{"compound": "MoVS₂Se₂", "space_group": "P-6m2", "system": "(0001) plane strained biaxially by -1.2%", "method": "PBE+D3(BJ)", "volume [Å³/atom]": 17.8}
{"compound": "HfTi₂N₃", "space_group": "C2/m", "method": "PET-OMat-S (machine-learned potential)", "volume [Å³/atom]": 10.4}
{"compound": "spinel HgCr₂S₄", "system": "ε_[001] = +1%, uniaxial", "method": "CHGNet 0.3.0 (machine-learned potential)", "volume [Å³/atom]": 19.8}
{"compound": "Cu₃PS₄", "space_group": "Pm", "system": "(001) plane strained biaxially by +0.8%", "method": "LDA", "volume [Å³/atom]": 16.8, "measured": "unstrained Cu3PS4 (Pmn21): volume 17.52 Å³/atom (diffraction)"}